Relaxed structures from a DFT study of interstitial Pd in ZnTe (F-43m)

They can include metastable forms and reference structures, such as a clean host or a free molecule. Learned potentials proposed many of the starting structures, and made any amorphous part.

A periodic cell (PdTe27Zn27, charge +2), relaxed in r2SCAN+rVV10:
55
Lattice="9.1221 0 -9.1221 0 9.1221 -9.1221 9.1221 9.1221 0" pbc="T T T"
Te 10.645 10.565 -16.773
Te 13.674 13.625 -16.772
Te 16.703 16.688 -16.793
Zn 9.096 6.128 -15.216
Zn 15.191 12.17 -15.207
Te 10.68 7.567 -13.712
Te 13.675 10.614 -13.707
Te 7.594 10.7 -13.722
Te 10.627 13.642 -13.708
Te 16.694 13.69 -13.705
Te 13.531 16.691 -13.728
Pd 6.945 8.125 -13.06
Zn 9.195 9.147 -12.23
Zn 12.14 12.129 -12.202
Zn 18.19 12.177 -12.189
Zn 15.088 15.126 -12.11
Te 10.647 4.509 -10.689
Te 13.67 7.575 -10.664
Te 4.549 10.612 -10.681
Te 16.702 10.612 -10.676
Te 7.595 13.663 -10.67
Te 10.63 16.695 -10.691
Te 10.618 10.616 -10.645
Te 13.625 13.611 -10.622
Te 7.597 7.558 -10.534
Zn 12.152 9.101 -9.152
Zn 9.197 6.014 -9.13
Zn 6.072 9.176 -9.116
Zn 15.207 12.128 -9.134
Zn 9.11 12.18 -9.135
Zn 12.133 15.227 -9.134
Te 7.587 4.526 -7.633
Te 4.573 7.574 -7.643
Te 10.622 7.581 -7.621
Te 7.6 10.648 -7.603
Te 13.635 10.624 -7.619
Te 10.617 13.687 -7.618
Zn 9.201 3.055 -6.202
Zn 12.127 6.011 -6.188
Zn 15.206 9.145 -6.187
Zn 6.086 6.084 -6.108
Zn 3.07 9.109 -6.116
Zn 9.102 9.119 -6.1
Zn 12.138 12.192 -6.098
Te 4.561 4.547 -4.596
Te 7.59 7.58 -4.588
Te 10.592 10.659 -4.601
Zn 3.059 6.064 -3.059
Zn 9.102 6.074 -3.078
Zn 6.064 9.107 -3.066
Zn 12.096 9.177 -3.068
Zn 6.054 3.064 -3.048
Zn 9.101 9.105 -0.056
Zn 3.028 3.01 -0.039
Zn 6.058 6.057 -0.044

A periodic cell (PdTe27Zn27, charge +1, atomic moments summing to 0.7 μB), relaxed in r2SCAN+rVV10:
55
Lattice="9.1221 0 -9.1221 0 9.1221 -9.1221 9.1221 9.1221 0" pbc="T T T"
Te 13.686 13.709 -16.796
Te 16.775 16.71 -16.76
Te 10.677 10.608 -16.742
Zn 6.144 9.099 -15.222
Zn 9.183 12.141 -15.211
Zn 12.222 15.187 -15.166
Te 13.685 10.675 -13.764
Te 10.682 7.574 -13.726
Te 7.654 10.61 -13.706
Te 10.671 13.668 -13.69
Te 16.731 13.692 -13.747
Te 13.743 16.712 -13.687
Zn 6.126 6.08 -12.165
Zn 3.082 9.107 -12.182
Zn 9.181 9.097 -12.183
Zn 6.139 12.139 -12.186
Zn 12.2 12.179 -12.178
Zn 9.163 15.214 -12.182
Te 13.88 7.604 -10.751
Te 10.648 4.42 -10.691
Te 7.651 7.58 -10.658
Te 4.609 10.614 -10.677
Te 10.686 10.628 -10.681
Te 16.777 10.642 -10.659
Te 7.657 13.655 -10.687
Te 13.726 13.665 -10.663
Te 10.689 16.704 -10.669
Pd 11.517 6.783 -9.826
Zn 0.056 9.105 -9.154
Zn 6.108 9.092 -9.161
Zn 12.226 9.172 -9.173
Zn 9.177 12.166 -9.165
Zn 6.168 15.19 -9.159
Zn 6.12 3.044 -9.146
Zn 3.084 6.07 -9.148
Zn 9.12 6.096 -9.075
Zn 3.09 12.105 -9.137
Te 7.592 10.67 -7.677
Te 7.641 4.522 -7.6
Te 4.6 7.574 -7.63
Te 13.742 10.602 -7.628
Te 10.684 13.663 -7.638
Te 10.646 7.62 -7.457
Zn 6.083 12.213 -6.159
Zn 6.111 6.08 -6.103
Zn 3.079 9.092 -6.119
Zn 9.054 9.263 -6.072
Zn 12.199 12.148 -6.137
Zn 9.167 15.198 -6.13
Te 4.606 4.508 -4.597
Te 7.634 7.594 -4.596
Te 10.692 10.634 -4.584
Zn 6.171 9.28 -3.178
Zn 9.081 12.137 -3.164
Zn 3.107 6.074 -3.126

A periodic cell (PdTe27Zn27, charge +1, atomic moments summing to 0.8 μB), relaxed in r2SCAN+rVV10:
55
Lattice="9.1221 0 -9.1221 0 9.1221 -9.1221 9.1221 9.1221 0" pbc="T T T"
Te 10.661 10.669 -16.72
Te 13.688 13.658 -16.71
Te 16.718 16.838 -16.717
Zn 18.155 15.191 -15.267
Zn 12.181 15.258 -15.163
Zn 15.192 12.079 -15.121
Te 10.597 7.564 -13.727
Te 13.657 10.576 -13.671
Te 7.608 10.668 -13.671
Te 10.656 13.675 -13.684
Te 16.706 13.672 -13.661
Te 13.702 16.744 -13.669
Zn 9.098 9.095 -12.191
Zn 12.17 12.161 -12.168
Zn 6.062 6.095 -12.142
Te 13.654 7.584 -10.677
Te 10.662 10.577 -10.685
Te 16.71 10.651 -10.653
Te 7.607 13.658 -10.68
Te 10.637 4.554 -10.644
Te 7.605 7.579 -10.643
Te 4.56 10.623 -10.643
Te 13.669 13.669 -10.646
Te 10.639 16.734 -10.632
Zn 9.173 12.061 -9.18
Zn 9.149 0.072 -9.138
Zn 6.073 3.051 -9.121
Zn 9.12 6.072 -9.119
Zn 15.213 6.223 -9.136
Zn 6.051 9.084 -9.142
Zn 12.171 9.108 -9.11
Zn 12.147 15.199 -9.139
Pd 7.346 13.439 -7.875
Te 7.598 4.551 -7.608
Te 4.539 7.567 -7.608
Te 10.655 7.57 -7.604
Te 7.606 10.527 -7.602
Te 13.655 10.655 -7.614
Te 10.606 13.662 -7.625
Zn 6.053 0.081 -6.055
Zn 9.122 3.062 -6.087
Zn 6.068 6.065 -6.096
Zn 3.013 9.095 -6.103
Zn 12.132 12.161 -6.081
Zn 9.154 9.086 -6.048
Te 4.538 4.547 -4.581
Te 7.589 7.566 -4.567
Te 10.638 10.629 -4.556
Zn 3.004 6.071 -3.078
Zn 9.156 6.128 -3.05
Zn 3.034 0.005 -3.039
Zn 0.013 3.037 -3.033
Zn 6.038 3.038 -3.048
Zn 6.103 9.109 -3.034
Zn 3.056 3.044 -0.028

A periodic cell (PdTe64Zn64, charge +1, atomic moments summing to 0.7 μB), relaxed in r2SCAN+rVV10 with forces of up to 0.11 eV/Å left:
129
Lattice="-12.1628 0 12.1628 0 12.1628 12.1628 -12.1628 12.1628 0" pbc="T T T"
Zn -5.979 6.002 0.029
Zn -9.124 9.155 0.039
Zn -6.061 3.036 3.024
Zn -9.109 6.088 3.038
Zn -12.159 9.129 3.046
Zn -9.121 12.175 3.056
Te -13.672 13.67 4.545
Te -4.555 4.552 4.554
Te -7.596 7.602 4.561
Te -10.64 10.641 4.563
Zn -5.974 0.047 5.969
Zn -0.029 6.004 5.978
Zn -9.108 3.049 6.075
Zn -3.025 3.037 6.06
Zn -12.145 6.084 6.075
Zn -6.073 6.083 6.073
Zn -15.173 9.117 6.077
Zn -9.118 9.125 6.079
Zn -12.157 12.162 6.079
Zn -9.115 15.194 6.085
Te -7.596 4.565 7.595
Te -10.636 7.6 7.599
Te -4.561 7.602 7.596
Te -13.676 10.638 7.601
Te -7.598 10.64 7.598
Te -16.71 13.68 7.596
Te -10.638 13.676 7.599
Te -13.681 16.716 7.597
Zn -9.127 0.048 9.127
Zn -6.076 3.05 9.107
Zn -12.159 3.053 9.117
Zn -15.176 6.079 9.117
Zn -9.119 6.084 9.118
Zn -3.04 6.09 9.111
Zn -12.155 9.122 9.118
Zn -6.079 9.126 9.118
Zn -18.177 9.166 9.101
Zn -0.039 9.156 9.124
Zn -15.193 12.16 9.116
Zn -9.118 12.161 9.118
Zn -3.055 12.175 9.12
Zn -12.163 15.193 9.108
Zn -6.085 15.194 9.115
Zn -9.165 18.188 9.164
Te -10.639 4.561 10.639
Te -13.677 7.6 10.638
Te -7.599 7.601 10.636
Te -10.638 10.639 10.638
Te -4.562 10.641 10.64
Te -19.756 13.699 10.643
Te -13.683 13.683 10.643
Te -7.598 13.676 10.638
Te -16.716 16.721 10.63
Te -13.69 19.766 10.643
Te -16.717 10.65 10.659
Te -10.666 16.705 10.668
Zn -6.076 6.085 12.145
Zn -9.118 3.053 12.158
Zn -12.155 6.084 12.155
Zn -15.188 9.118 12.162
Zn -9.118 9.123 12.155
Zn -3.046 9.129 12.158
Zn -18.252 12.183 12.171
Zn -12.155 12.164 12.156
Zn -6.079 12.162 12.157
Zn -15.203 15.213 12.161
Zn -9.108 15.192 12.164
Zn -12.174 18.269 12.174
Te -13.671 4.547 13.67
Te -16.707 7.597 13.689
Te -10.639 7.6 13.677
Te -13.679 10.646 13.68
Te -7.6 10.638 13.676
Te -19.759 10.661 13.704
Te -22.787 13.663 13.661
Te -16.719 13.688 13.684
Te -10.643 13.683 13.683
Te -4.545 13.67 13.671
Te -19.753 16.726 13.671
Te -13.684 16.729 13.684
Te -7.595 16.715 13.68
Te -16.717 19.753 13.67
Te -10.642 19.766 13.691
Te -13.66 22.791 13.661
Zn -12.152 3.017 15.171
Zn -15.192 6.066 15.191
Zn -9.118 6.08 15.175
Zn -18.24 9.12 15.203
Zn -12.161 9.118 15.19
Zn -6.077 9.117 15.172
Zn -15.203 12.168 15.203
Zn -9.116 12.161 15.192
Zn -18.242 15.216 15.205
Zn -12.161 15.213 15.202
Zn -15.21 18.248 15.21
Zn -15.175 24.319 15.174
Te -13.691 7.597 16.706
Te -16.72 10.635 16.72
Te -10.657 10.651 16.718
Te -19.755 13.685 16.728
Te -13.684 13.689 16.719
Te -7.597 13.681 16.707
Te -22.782 16.688 16.687
Te -16.736 16.733 16.737
Te -10.628 16.721 16.715
Te -19.762 19.763 16.695
Te -13.669 19.754 16.718
Te -16.69 22.769 16.69
Zn -15.203 9.121 18.24
Zn -9.101 9.165 18.177
Zn -18.241 12.161 18.241
Zn -12.171 12.182 18.25
Zn -15.205 15.216 18.242
Zn -18.266 18.271 18.265
Te -22.948 19.731 19.735
Te -19.726 22.937 19.727
Te -13.703 10.66 19.759
Te -16.728 13.685 19.755
Te -10.643 13.698 19.755
Te -19.772 16.711 19.772
Te -13.671 16.726 19.753
Te -16.695 19.763 19.762
Pd -20.467 20.427 20.469
Te -13.661 13.663 22.787
Te -16.688 16.688 22.782
Te -22.782 22.795 22.783
Te -19.734 19.73 22.947
Zn -15.172 15.18 24.313
Zn -24.302 24.313 24.301

A periodic cell (PdTe64Zn64, charge +1, atomic moments summing to 0.8 μB), relaxed in r2SCAN+rVV10:
129
Lattice="-12.1628 0 12.1628 0 12.1628 12.1628 -12.1628 12.1628 0" pbc="T T T"
Zn -3.043 3.042 0.003
Zn -3.041 0.006 3.04
Zn -6.081 3.045 3.041
Zn -0.005 3.042 3.042
Zn -3.042 6.076 3.041
Zn -12.15 9.145 3.036
Zn -6.105 9.091 3.024
Te -4.561 4.562 4.561
Te -7.611 7.587 4.56
Te -10.633 10.66 4.562
Te -13.684 13.686 4.56
Zn -6.084 0.01 6.079
Zn -3.043 3.044 6.077
Zn -6.083 6.076 6.08
Zn -15.204 9.149 6.081
Zn -9.138 9.11 6.064
Zn -3 9.08 6.118
Zn -6.095 12.082 6.15
Zn -12.163 12.18 6.077
Zn -12.151 18.239 6.093
Te -7.605 4.558 7.602
Te -10.653 7.596 7.598
Te -4.56 7.583 7.609
Te -7.62 10.604 7.622
Te -13.678 10.659 7.603
Te -16.724 13.686 7.601
Te -10.627 13.687 7.596
Te -13.681 16.716 7.601
Zn -6.084 3.042 9.115
Zn -9.128 6.081 9.117
Zn -18.256 9.145 9.128
Zn -12.169 9.126 9.116
Zn -6.063 9.11 9.135
Zn -15.208 12.175 9.118
Zn -9.122 12.172 9.13
Zn -3.03 12.155 9.134
Zn -12.155 15.219 9.122
Zn -6.096 15.22 9.142
Zn -15.195 18.245 9.125
Zn -9.132 18.266 9.139
Zn -12.161 21.287 9.128
Te -10.657 4.557 10.628
Te -13.688 7.596 10.631
Te -7.605 7.602 10.638
Te -10.642 10.637 10.64
Te -4.563 10.647 10.645
Te -16.726 10.655 10.644
Te -19.77 13.683 10.634
Te -13.684 13.688 10.648
Te -7.604 13.685 10.646
Te -16.725 16.72 10.643
Te -10.643 16.728 10.647
Te -13.686 19.766 10.643
Zn -9.144 3.03 12.14
Zn -15.223 9.108 12.143
Zn -12.172 6.082 12.155
Zn -6.07 6.102 12.15
Zn -9.118 9.127 12.168
Zn -3.034 9.138 12.157
Zn -18.274 12.158 12.153
Zn -12.149 12.177 12.155
Zn -6.08 12.174 12.17
Zn -9.123 15.211 12.165
Zn -15.168 15.261 12.162
Zn -6.089 18.243 12.162
Zn -12.155 18.265 12.16
Zn -9.13 21.286 12.158
Te -13.682 4.559 13.683
Te -16.724 7.592 13.679
Te -10.646 7.6 13.677
Te -19.765 10.635 13.683
Te -13.656 10.603 13.653
Te -7.604 10.651 13.683
Te -22.809 13.682 13.683
Te -16.718 13.677 13.652
Te -10.644 13.687 13.685
Te -4.56 13.687 13.686
Te -19.789 16.743 13.654
Te -7.603 16.721 13.684
Te -13.676 16.752 13.697
Te -16.73 19.787 13.673
Te -10.64 19.77 13.687
Te -13.681 22.811 13.684
Zn -9.131 6.1 15.211
Zn -12.149 9.108 15.218
Zn -6.083 9.143 15.204
Zn -15.153 12.073 15.155
Zn -21.283 12.162 15.179
Zn -9.122 12.17 15.205
Zn -12.162 15.216 15.194
Zn -18.248 15.351 15.185
Zn -9.13 18.239 15.198
Zn -15.178 18.32 15.188
Pd -16.996 13.448 16.437
Te -13.669 7.578 16.727
Te -16.711 10.549 16.731
Te -10.649 10.649 16.723
Te -19.77 13.674 16.732
Te -13.701 13.676 16.707
Te -7.603 13.686 16.724
Te -22.796 16.715 16.723
Te -10.648 16.721 16.725
Te -16.726 16.835 16.729
Te -19.78 19.789 16.719
Te -13.666 19.797 16.732
Te -16.725 22.813 16.724
Zn -12.172 12.158 18.249
Zn -15.27 15.2 18.194
Zn -9.124 15.204 18.242
Zn -12.179 18.238 18.239
Zn -9.13 9.141 18.25
Zn -21.273 15.263 18.282
Zn -18.264 18.323 18.274
Te -13.716 16.705 19.734
Te -13.68 10.64 19.771
Te -16.737 13.681 19.781
Te -10.653 13.682 19.758
Te -19.75 16.756 19.781
Te -22.805 19.768 19.766
Te -16.715 19.799 19.782
Te -19.768 22.815 19.764
Zn -9.133 12.166 21.279
Zn -12.184 15.208 21.262
Zn -15.208 18.239 21.27
Te -13.683 13.685 22.803
Te -16.721 16.726 22.806
Te -19.762 19.771 22.81
Te -22.807 22.805 22.805
Zn -12.165 12.165 24.322

A periodic cell (PdTe27Zn27), relaxed in r2SCAN+rVV10 with forces of up to 0.12 eV/Å left:
55
Lattice="9.1221 0 -9.1221 0 9.1221 -9.1221 9.1221 9.1221 0" pbc="T T T"
Te 16.756 16.711 -16.765
Te 10.669 10.624 -16.738
Te 13.701 13.667 -16.739
Zn 15.245 18.2 -15.261
Zn 9.172 12.157 -15.21
Zn 12.189 15.189 -15.207
Te 10.646 7.577 -13.697
Te 7.731 10.616 -13.662
Te 13.697 10.624 -13.697
Te 10.673 13.674 -13.688
Te 16.736 13.666 -13.703
Te 13.714 16.702 -13.713
Zn 12.182 12.148 -12.172
Zn 9.158 15.219 -12.181
Zn 15.211 15.187 -12.187
Zn 12.095 6.077 -12.108
Zn 9.143 9.038 -12.111
Zn 6.123 12.193 -12.145
Te 13.686 7.572 -10.659
Te 4.592 10.643 -10.651
Te 10.651 10.614 -10.661
Te 16.741 10.614 -10.673
Te 7.636 13.69 -10.659
Te 13.697 13.672 -10.665
Te 10.688 16.74 -10.686
Te 10.619 4.512 -10.626
Te 7.592 7.55 -10.625
Zn 3.067 6.099 -9.156
Zn 12.105 9.036 -9.157
Zn 15.224 12.151 -9.171
Zn 9.095 6.029 -9.096
Zn 6.086 9.123 -9.129
Zn 3.068 12.144 -9.129
Zn 9.139 12.151 -9.143
Zn 6.094 15.193 -9.137
Te 13.658 10.612 -7.751
Te 7.586 4.501 -7.585
Te 10.626 7.549 -7.599
Te 4.576 7.597 -7.617
Te 7.619 10.629 -7.621
Te 10.65 13.695 -7.646
Zn 6.106 6.091 -6.102
Zn 3.054 9.111 -6.088
Zn 9.126 9.114 -6.093
Zn 6.099 12.151 -6.098
Zn 12.131 12.198 -6.13
Zn 9.128 15.195 -6.101
Pd 5.197 2.135 -5.224
Te 4.553 4.665 -4.553
Te 7.617 7.591 -4.575
Te 10.644 10.637 -4.599
Zn 3.096 0.038 -3.099
Zn 6.087 9.104 -3.055
Zn 9.127 12.137 -3.072
Zn 0.04 0.004 -0.035

A periodic cell (PdTe27Zn27), relaxed in r2SCAN+rVV10 with forces of up to 0.10 eV/Å left:
55
Lattice="9.1221 0 -9.1221 0 9.1221 -9.1221 9.1221 9.1221 0" pbc="T T T"
Zn 9.139 9.108 -18.202
Zn 15.216 15.203 -18.211
Te 10.654 10.604 -16.68
Te 13.715 13.685 -16.682
Te 16.75 16.694 -16.688
Zn 6.109 9.098 -15.167
Zn 9.138 12.135 -15.176
Zn 12.186 15.204 -15.178
Zn 12.144 9.079 -15.127
Zn 15.256 12.209 -15.135
Te 7.627 10.611 -13.65
Te 10.63 13.69 -13.675
Te 10.668 7.554 -13.629
Te 16.777 13.665 -13.619
Te 13.715 16.693 -13.645
Te 13.709 10.659 -13.549
Zn 6.099 6.059 -12.113
Zn 3.079 9.114 -12.138
Zn 9.148 9.104 -12.132
Zn 6.102 12.139 -12.14
Zn 12.123 12.21 -12.129
Te 10.705 4.499 -10.58
Te 7.657 7.549 -10.611
Te 13.7 7.582 -10.608
Te 4.606 10.605 -10.623
Te 10.658 10.625 -10.62
Te 16.75 10.616 -10.602
Te 7.6 13.692 -10.644
Te 13.694 13.659 -10.608
Te 10.64 16.722 -10.64
Zn 9.15 12.211 -9.155
Zn 6.106 3.024 -9.09
Zn 9.179 6.036 -9.082
Zn 6.167 9.076 -9.133
Zn 12.185 9.118 -9.093
Zn 12.122 15.181 -9.147
Zn 3.12 12.094 -9.039
Te 7.631 4.528 -7.574
Te 4.566 7.468 -7.592
Te 10.67 7.585 -7.574
Te 13.712 10.615 -7.572
Te 7.734 10.663 -7.56
Te 10.66 13.658 -7.578
Pd 5.133 10.059 -7.034
Zn 3.07 3.025 -6.061
Zn 6.11 6.04 -6.047
Zn 0.029 6.06 -6.05
Zn 9.168 9.102 -6.037
Te 7.595 7.603 -4.561
Te 4.583 4.526 -4.531
Te 10.684 10.62 -4.529
Zn 0.05 3.011 -2.988
Zn 3.075 6.04 -2.989
Zn 9.111 6.107 -3.042
Zn 6.112 9.104 -2.99

A periodic cell (PdTe27Zn27, charge +2), relaxed in r2SCAN+rVV10 with forces of up to 0.10 eV/Å left:
55
Lattice="9.1221 0 -9.1221 0 9.1221 -9.1221 9.1221 9.1221 0" pbc="T T T"
Te 10.631 10.638 -16.708
Te 13.552 13.659 -16.694
Te 16.751 16.744 -16.697
Zn 15.142 12.173 -15.122
Te 10.634 7.573 -13.692
Te 7.62 10.638 -13.692
Te 13.664 10.596 -13.667
Te 10.646 13.683 -13.675
Te 16.722 13.669 -13.668
Te 13.718 16.744 -13.643
Zn 9.113 9.112 -12.178
Zn 12.17 12.187 -12.155
Zn 18.232 12.159 -12.154
Zn 6.086 6.068 -12.143
Zn 15.218 9.123 -12.144
Zn 3.068 9.159 -12.135
Te 7.631 13.661 -10.765
Te 13.675 7.565 -10.651
Te 10.66 10.596 -10.661
Te 10.619 4.553 -10.65
Te 7.606 7.585 -10.65
Te 16.72 10.628 -10.637
Te 4.582 10.658 -10.622
Te 13.688 13.666 -10.634
Te 10.681 16.746 -10.607
Zn 9.203 12.172 -9.175
Zn 9.128 0.031 -9.119
Zn 6.086 3.041 -9.116
Zn 12.111 3.024 -9.149
Zn 3.061 6.074 -9.113
Zn 9.11 6.08 -9.121
Zn 15.216 6.202 -9.099
Zn 6.057 9.089 -9.147
Zn 12.182 9.124 -9.106
Pd 6.917 13.045 -8.282
Te 7.597 4.555 -7.604
Te 4.556 7.588 -7.594
Te 10.626 7.605 -7.612
Te 7.597 10.545 -7.607
Te 13.691 10.626 -7.602
Te 10.664 13.667 -7.602
Zn 6.088 0.026 -6.072
Zn 3.055 3.038 -6.09
Zn 9.119 3.069 -6.085
Zn 6.083 6.08 -6.09
Zn 3.023 9.113 -6.092
Zn 9.113 15.173 -6.095
Zn 12.138 6.215 -6.01
Zn 9.18 9.138 -6.021
Te 4.557 4.553 -4.579
Te 7.593 7.604 -4.575
Te 10.669 10.652 -4.535
Zn 6.06 3.024 -3.089
Zn 3.029 6.063 -3.053
Zn 9.19 6.215 -3.058

A periodic cell (PdTe27Zn27), relaxed in r2SCAN+rVV10 with forces of up to 0.14 eV/Å left:
55
Lattice="9.1221 0 -9.1221 0 9.1221 -9.1221 9.1221 9.1221 0" pbc="T T T"
Te 10.637 10.634 -16.719
Te 13.608 13.701 -16.728
Te 16.7 16.739 -16.749
Zn 12.122 9.081 -15.2
Zn 15.145 12.146 -15.148
Te 10.565 7.524 -13.757
Te 7.602 10.637 -13.687
Te 13.645 10.605 -13.687
Te 10.642 13.681 -13.681
Te 13.695 16.734 -13.664
Te 16.701 13.656 -13.644
Zn 12.121 6.085 -12.202
Zn 9.118 9.082 -12.204
Zn 12.16 12.165 -12.165
Zn 9.129 3.038 -12.139
Zn 6.084 6.093 -12.139
Zn 3.06 9.14 -12.14
Te 13.641 7.6 -10.683
Te 10.636 10.606 -10.681
Te 7.599 13.702 -10.708
Te 10.634 4.564 -10.635
Te 7.603 7.604 -10.634
Te 16.717 10.628 -10.644
Te 4.574 10.655 -10.627
Te 13.682 13.671 -10.644
Te 10.664 16.731 -10.626
Zn 15.155 6.129 -9.165
Zn 9.192 12.15 -9.169
Zn 9.127 0.009 -9.122
Zn 6.082 3.04 -9.122
Zn 12.142 3.033 -9.128
Zn 3.073 6.095 -9.116
Zn 9.118 6.089 -9.111
Zn 6.085 9.135 -9.118
Zn 12.153 9.125 -9.123
Pd 7.256 13.306 -7.955
Te 7.599 4.554 -7.602
Te 4.574 7.606 -7.593
Te 10.639 7.607 -7.597
Te 7.617 10.596 -7.586
Te 13.683 10.629 -7.609
Te 10.695 13.66 -7.616
Zn 9.012 15.078 -6.194
Zn 6.082 0.009 -6.077
Zn 3.073 3.037 -6.068
Zn 9.121 3.047 -6.081
Zn 6.094 6.089 -6.079
Zn 12.153 6.125 -6.045
Zn 9.158 9.137 -6.044
Te 4.571 4.565 -4.562
Te 7.612 7.607 -4.561
Te 10.665 10.654 -4.538
Zn 6.078 3.035 -3.051
Zn 9.158 6.124 -3.043
Zn 6.081 9.122 -3.048

A periodic cell (PdTe27Zn27, charge +1, atomic moments summing to 0.7 μB), relaxed in r2SCAN+rVV10 with forces of up to 0.15 eV/Å left:
55
Lattice="9.1221 0 -9.1221 0 9.1221 -9.1221 9.1221 9.1221 0" pbc="T T T"
Te 13.686 13.654 -16.76
Te 10.671 10.661 -16.689
Te 16.719 16.715 -16.733
Zn 18.235 15.206 -15.212
Te 13.689 16.708 -13.854
Te 10.63 7.572 -13.693
Te 13.687 10.595 -13.695
Te 7.634 10.663 -13.66
Te 16.717 13.624 -13.726
Te 10.667 13.685 -13.661
Zn 15.252 15.198 -12.255
Zn 9.123 9.094 -12.168
Zn 12.133 12.082 -12.193
Pd 12.991 16.066 -11.341
Te 10.632 4.537 -10.662
Te 7.595 7.567 -10.67
Te 13.668 7.575 -10.657
Te 4.547 10.634 -10.657
Te 16.702 10.638 -10.655
Te 13.66 13.56 -10.665
Te 10.624 10.599 -10.641
Te 7.569 13.648 -10.642
Te 10.477 16.704 -10.636
Zn 9.12 6.073 -9.153
Zn 6.035 9.068 -9.171
Zn 6.133 3.052 -9.069
Zn 12.16 9.098 -9.135
Zn 9.082 12.124 -9.142
Zn 12.075 15.201 -9.072
Zn 9.096 0.116 -9.048
Te 7.62 4.576 -7.582
Te 4.535 7.573 -7.607
Te 10.626 7.578 -7.633
Te 7.563 10.583 -7.638
Te 13.666 10.639 -7.627
Te 10.603 13.628 -7.61
Zn 12.13 6.03 -6.151
Zn 6.156 0.116 -6.118
Zn 9.139 3.074 -6.066
Zn 6.049 6.075 -6.084
Zn 3.038 9.093 -6.074
Zn 9.085 9.085 -6.115
Zn 6.057 12.121 -6.121
Zn 12.157 12.152 -6.084
Te 4.539 4.538 -4.574
Te 7.572 7.576 -4.576
Te 10.605 10.602 -4.597
Zn 3.015 0.059 -3.067
Zn 6.057 3.042 -3.052
Zn 9.057 6.028 -3.073
Zn 3.026 6.065 -3.054
Zn 6.074 9.094 -3.038
Zn 9.12 12.151 -3.043
Zn 3.034 3.042 -0.023
Zn 6.072 6.087 -0.016

A periodic cell (PdTe64Zn64), relaxed in r2SCAN+rVV10:
129
Lattice="-12.1628 0 12.1628 0 12.1628 12.1628 -12.1628 12.1628 0" pbc="T T T"
Zn -5.994 5.992 0.032
Zn -9.12 9.126 0.034
Zn -9.111 6.078 3.034
Zn -12.162 9.118 3.047
Zn -9.117 12.167 3.049
Te -13.673 13.669 4.545
Te -4.551 4.55 4.55
Te -7.596 7.595 4.558
Te -10.64 10.64 4.56
Zn -5.991 0.027 5.99
Zn -0.033 5.992 5.993
Zn -9.111 3.034 6.077
Zn -12.153 6.078 6.076
Zn -6.071 6.075 6.072
Zn -15.189 9.113 6.084
Zn -9.118 9.121 6.076
Zn -12.156 12.161 6.08
Zn -15.195 15.191 6.064
Zn -9.113 15.193 6.085
Te -7.596 4.557 7.596
Te -10.639 7.599 7.599
Te -4.557 7.596 7.596
Te -13.679 10.64 7.598
Te -7.599 10.639 7.599
Te -16.708 13.68 7.592
Te -10.64 13.679 7.6
Te -13.687 16.702 7.59
Zn -9.125 0.029 9.123
Zn -12.164 3.049 9.117
Zn -6.078 3.034 9.111
Zn -15.193 6.086 9.114
Zn -9.119 6.079 9.119
Zn -3.034 6.078 9.111
Zn -18.207 9.147 9.142
Zn -12.162 9.122 9.119
Zn -6.076 9.121 9.118
Zn -0.03 9.124 9.121
Zn -15.195 12.164 9.118
Zn -9.119 12.163 9.119
Zn -3.048 12.166 9.116
Zn -12.159 15.202 9.117
Zn -6.084 15.192 9.112
Zn -9.145 18.205 9.146
Te -10.642 4.559 10.641
Te -13.681 7.599 10.64
Te -7.599 7.599 10.639
Te -10.639 10.639 10.64
Te -4.559 10.64 10.64
Te -19.766 13.691 10.649
Te -13.679 13.683 10.641
Te -7.599 13.679 10.64
Te -16.719 16.717 10.63
Te -13.695 19.76 10.648
Te -16.715 10.655 10.653
Te -10.655 16.717 10.656
Zn -9.118 3.049 12.164
Zn -12.159 6.083 12.158
Zn -6.077 6.077 12.152
Zn -15.2 9.12 12.161
Zn -9.12 9.122 12.161
Zn -3.047 9.118 12.162
Zn -18.251 12.174 12.171
Zn -12.161 12.163 12.16
Zn -6.079 12.16 12.156
Zn -15.203 15.206 12.162
Zn -9.118 15.2 12.159
Zn -12.172 18.256 12.172
Te -13.672 4.542 13.671
Te -16.707 7.588 13.687
Te -10.641 7.598 13.681
Te -19.762 10.65 13.699
Te -13.682 10.64 13.682
Te -7.598 10.64 13.679
Te -22.791 13.656 13.659
Te -16.723 13.685 13.685
Te -10.642 13.682 13.68
Te -4.545 13.669 13.672
Te -19.759 16.725 13.681
Te -13.685 16.723 13.686
Te -7.591 16.703 13.686
Te -16.725 19.753 13.678
Te -10.648 19.761 13.697
Te -13.658 22.786 13.659
Zn -15.192 6.066 15.191
Zn -9.114 6.086 15.192
Zn -18.238 9.114 15.198
Zn -12.161 9.12 15.199
Zn -6.084 9.112 15.186
Zn -15.203 12.164 15.203
Zn -9.12 12.162 15.195
Zn -24.312 15.175 15.174
Zn -18.241 15.213 15.209
Zn -12.163 15.206 15.203
Zn -6.065 15.191 15.193
Zn -15.211 18.242 15.211
Zn -15.173 24.312 15.172
Te -13.686 7.588 16.707
Te -16.719 10.63 16.72
Te -10.653 10.653 16.716
Te -19.757 13.681 16.727
Te -13.686 13.685 16.723
Te -7.593 13.678 16.706
Te -22.783 16.685 16.69
Te -16.74 16.738 16.74
Te -10.629 16.717 16.719
Te -19.765 19.766 16.707
Te -13.679 19.755 16.726
Te -16.688 22.775 16.686
Zn -15.196 9.114 18.239
Zn -9.143 9.143 18.205
Zn -18.239 12.158 18.239
Zn -12.171 12.173 18.249
Zn -15.21 15.213 18.24
Zn -18.27 18.27 18.27
Te -22.954 19.726 19.717
Te -19.726 22.943 19.72
Te -13.696 10.649 19.763
Te -16.725 13.68 19.758
Te -10.649 13.691 19.764
Te -19.768 16.704 19.769
Te -13.68 16.726 19.759
Te -16.708 19.766 19.766
Pd -20.464 20.446 20.466
Te -13.659 13.656 22.79
Te -16.69 16.685 22.783
Te -22.779 22.773 22.78
Te -19.718 19.724 22.954
Zn -15.174 15.175 24.311
Zn -24.293 24.294 24.293
